DFT results

Within DD-r2SCANH with spin-orbit coupling, MgGa$_2$Te$_4$ in I$\bar{4}$, no. 82 is found to have a theoretical band gap E$_g$ of 2.2 eV.

In$_5$P$_3$Te$_3$ in Cm, no. 8 was studied in HSE06, where its theoretical band gap E$_g$ equals 0.3 eV.

Sr2GaSi in Amm2 was studied in r2SCAN+rVV10, where its theoretical band gap E$_g$ equals 0.0 eV.

Within r2SCAN, AgC$_3$O$_5$N$_5$ in P2$_1$/c, no. 14 is found to have a theoretical band gap E$_g$ of 1.5 eV.

CaSnSe2 in I41/amd was studied in HSE06, where its theoretical band gap E$_g$ equals 0.9 eV.

Within r2SCAN, Mn$_3$Fe$_9$Co in P1, no. 1 is found to have a theoretical band gap E$_g$ of 0.0 eV.

Mg$_2$PN$_3$ in Cmc2$_1$, no. 36 was studied in HSE06, where its theoretical band gap E$_g$ equals 5.1 eV. Experiment gives it a band gap of 5.0 eV (powder, diffuse reflectance).

Zr4MoC5 in R3m (no spin) was studied in r2SCAN, where its theoretical band gap E$_g$ equals 0.0 eV.

tetragonal perovskite lead titanate was studied in DD-r2SCANH with spin-orbit coupling, where its theoretical band gap E$_g$ equals 3.4 eV.

Cu$_3$TaTeSe$_3$ in R3m, no. 160 was studied in HSE06+D3, where its theoretical band gap E$_g$ equals 2.1 eV.

Within DD-r2SCANH with spin-orbit coupling, Sr4Ti3O10 in I4/mmm is found to have a theoretical band gap E$_g$ of 3.9 eV. Experiment gives Sr4Ti3O10 (I4/mmm) a band gap of 3.39 eV (film, 49.3 nm, in the basal plane, ellipsometry and reflectivity).

Within HSE06 with spin-orbit coupling, AuAlS$_2$ in P3m1, no. 156 is found to have a theoretical band gap E$_g$ of 2.1 eV.